Computed values

[PET-OMat-S (machine-learned potential)] Cu2 Ir3 [R3̄m]: volume per atom = 13.7 Å3/atom
[GGA-PBEsol] ordered Hg₀.₄Zn₀.₆S₀.₆Te₀.₄ [R3m]: volume per atom = 25.1 Å3/atom
[rVV10] C6H8FNSe2 [P41]: volume per atom = 10.3 Å3/atom
[PET-OMAD-S (machine-learned potential)] Be1 Li2 Si1 [F4̄3m]: volume per atom = 11.6 Å3/atom
[HSE06+D3(BJ)] S4 Se2 Sn1 Ta2 [P3m1]: volume per atom = 20.5 Å3/atom
[SOGGA] ordered V₂In₀.₅Al₀.₅C [P6̄m2]: volume per atom = 12.3 Å3/atom
[rVV10] carbon dioxide (CO₂) [P4₂/mnm], 6 GPa: volume per atom = 10.9 Å3/atom; vs experimental value: CO2 (Pa-3) at ambient pressure: volume 14.82 Å³/atom (150 K, diffraction)
[GGA-PBEsol] Be1 Cd3 Mg2 Se6 [P3m1]: volume per atom = 25.7 Å3/atom
[PET-OMAD-S (machine-learned potential)] ordered Ba₀.₂₅Sr₀.₇₅ZrO₃ [P4̄2m], -0.5% (001) biaxial strain: volume per atom = 13.8 Å3/atom
[BEEF-vdW] Ge2 Np1 Rh2 [I4/mmm], under uniaxial strain of +3% in the [001] direction (remark: doubtful: the cell isn't fully relaxed): volume per atom = 18.5 Å3/atom
[SevenNet-0 (machine-learned potential)] Hf2CoSi2 [C2/m], -1.5% biaxial strain in the (001) plane: volume per atom = 15.4 Å3/atom
[DFT-LDA] Ag1 P1 Pt5 [P4/mmm]: volume per atom = 15.0 Å3/atom
[PET-OMat-S (machine-learned potential)] Mn5Pt4Au [P4/mmm] (remark: not the ground state): volume per atom = 15.3 Å3/atom
[r²SCAN] Hf3TiBi2As2 [P-3m1], P-3m1 order with 0% unlike pairs: volume per atom = 21.8 Å3/atom
[MACE-MPA-0 (machine-learned potential)] In1 O3 Ti4 [P6₃/mmc]: volume per atom = 12.0 Å3/atom
[r²SCAN] Ag3 Al1 Co4 [Cm], spin-paired calculation: volume per atom = 13.2 Å3/atom
[PET-OMat-S (machine-learned potential)] Ti5Co3 [P4/mmm]: volume per atom = 14.0 Å3/atom
[r2SCAN+D3(BJ)] Cu1 F1 Se1 Sr1 [P4/nmm]: volume per atom = 17.8 Å3/atom; vs experimental value: volume 18.25 Å³/atom (diffraction)
[DFT-LDA] 3R-TaS2 [R3m], -0.5% biaxial strain in the (0001) plane: volume per atom = 17.8 Å3/atom; vs experimental value: unstrained TaS2 (Fmm2): volume 35.06 Å³/atom (diffraction)
[GGA-PBEsol] Al1 Co1 Mn1 [I4mm]: volume per atom = 11.6 Å3/atom
[HSE] Co1 Cu1 Pt4 Ru2 [P4/mmm] (remark: doubtful): volume per atom = 14.5 Å3/atom
[GFN1-xTB (tight binding)] InGa2BP4 [P1] (remark: doubtful: this method may have relaxed the cell to another structure than the given one): volume per atom = 21.1 Å3/atom
[SevenNet-0 (machine-learned potential)] ZrTiPd2 [P4/mmm]: volume per atom = 17.6 Å3/atom
[MACE-MPA-0 (machine-learned potential)] Ba3PbO4 [Cmmm]: volume per atom = 21.0 Å3/atom
[GGA-PBEsol] GaAlB2As4 [Ima2]: volume per atom = 18.1 Å3/atom
[r²SCAN] Bi1 Ga1 Hf2 Pt2 [P4̄m2]: volume per atom = 20.9 Å3/atom
[GGA-PBEsol] MnFeF6 [R-3] (remark: not the ground state): volume per atom = 13.7 Å3/atom
[rVV10] Br1 I1 Sn1 [Pnma], +1.5% (001) biaxial strain: volume per atom = 35.2 Å3/atom
[HSE12] Fe1 Hf2 In1 [P4/mmm]: volume per atom = 18.6 Å3/atom
[optPBE-vdW] Na2 Pt1 S2 [Immm], under uniaxial strain of +1.6% in the [010] direction: volume per atom = 20.5 Å3/atom
[GGA-PBEsol] Al1 Cu2 Se4 Tl1 [I4̄2m]: volume per atom = 23.2 Å3/atom
[DFT-LDA] Ge2 Ir5 Ni2 Si2 [P3m1]: volume per atom = 13.6 Å3/atom